DFT results

Task: estimate the DFT-PBEsol result for the (10-10) BaMg2FeH8 surface (space group #164) (t_film = 3.9 Å).
Answer: calculated band gap 1.4 eV

Experiment gives EuZnIn (alloy, Imma) a saturation moment per atom of 2.333 μB (in a saturating field, 5 K, magnetisation).
Q: What does hybrid DFT (HSE06) give for EuZnIn (space group Imm2)?
A: The total magnetic moment per atom is 2.4 Bohr magnetons per atom.

Task: estimate the DFT (LDA) result for an O atom occupying a B lattice site (site 1 of 3) in YB4 (space group #127) (on 1 of 32 sublattice sites) (remark: doubtful: it includes the strain energy of another functional's geometry).
Answer: energy of substitution 0.8 eV

Q: What does SevenNet-0 (machine-learned potential) give for Sr3PbSb2O (space group #107)?
A: The volume is 30 Å^3/atom.

Task: estimate the DFT-PBEsol result for a Cu atom occupying an Au lattice site in LaYAuSi3 (space group #69) (on 1 of 4 sublattice sites).
Answer: energy of substitution 0.5 eV

Task: estimate the PET-MAD-S 1.6 (machine-learned potential) result for the (100) surface of TaRuCu2 (space group I4/mmm) (3.6 Å film).
Answer: E_surf 2.2 J/m^2

Q: What does r2SCAN+SOC give for the (010) BaCaZn surface (space group #12) (t_film = 4.4 Å)?
A: The WF is 2.4 eV.

Task: estimate the DFT (r2SCAN) result for the (110) ZrRhZnIn surface (space group #216) (t_film = 4.6 Å).
Answer: mean NN distance 2.716 Å, slab thickness between the outermost nuclei 3.571 Å and separation of the closest pair of atoms 2.585 Å

Q: What does DFT-PBEsol give for Si substituting for C in Cr4GeC2As (space group P-6m2) (1 in 8) (remark: doubtful: the cells may be in different spin or electronic states, so their differences needn't come from the stated change)?
A: The density of states N(E) averaged over approximately EF ± 0.4 eV is 0.927 states/eV per atom, the spin polarisation in the vicinity of the Fermi level is 8.50 %, the total magnetization of the cell is 3.832 μ_B and the largest on-site spin moment is 1.010 μ_B.

Task: estimate the DFT (r2SCAN) result for a Co atom occupying a Pt lattice site (site 2 of 5) in CrPt12Sn3 (space group #123) (on 1 of 24 sublattice sites).
Answer: density of states N(E) averaged over approximately EF ± 0.4 eV 0.628 states/eV per atom, spin polarisation in the vicinity of the Fermi level 27.67 %, total magnetization of the cell 8.651 μ_B and largest on-site spin moment 3.330 μ_B

Q: What does DFT-PBEsol give for Al4TiGeO10 (space group #38)?
A: The formation energy per atom is -2.8 eV atom⁻¹.

Q: What does r2SCAN+D3(BJ) give for gray antimony (Sb) (remark: doubtful)?
A: The density of states N(E) averaged over approximately EF ± 0.4 eV is 0.162 states/eV per atom.